Computed values

| Crystal | Space group | System | Theory | Remark | Result | measured |
|---|---|---|---|---|---|---|
| cubic CaMgSc$_{4}$Se$_{8}$ | F$\bar{4}$3m | - | PET-OMat-S (machine-learned potential) | - | atomic volume 26.6 Å^3/atom | - |
| rhombohedral GaAl$_{4}$P$_{4}$As | R3m | at p = 4 GPa | DFT (LDA) | - | direction-averaged hole mass m$_{h}$ (harmonic mean) 0.323 m_e | - |
| hexagonal TaMoS$_{2}$Te$_{2}$ | P$\bar{6}$m2 | ε_[0001] = -0.8%, uniaxial | vdW-DF-cx | - | atomic volume 21.4 Å^3/atom | - |
| SnSi2CGe2 | P3m1 | -3% uniaxial strain along [0001], other dimensions held | DFT-PBEsol | - | strain energy 11.87 meV per atom; longitudinal stress in uniaxial tension (+) or compression (−) -6.522 GPa | - |
| inverse spinel MgGa2O4 | Imma | - | MACE-MPA-0 (machine-learned potential) | - | atomic volume 10.5 Å^3/atom | - |
| Zr$_{2}$S$_{3}$Se | - | nanosheet, constrained to the Sn$_{2}$S$_{3}$Se lattice | DFT (r2SCAN) | doubtful | ionization energy 6.41 eV | - |
| rocksalt CdO | - | - | vdW-DF-cx | - | atomic volume 13.1 Å^3/atom | volume 12.94 Å³/atom (diffraction) |
| ReO3-type AlF$_{3}$ | - | - | PET-MAD-S 1.6 (machine-learned potential) | - | atomic volume 11.7 Å^3/atom | AlF3 (R-3c): volume 10.92 Å³/atom (diffraction) |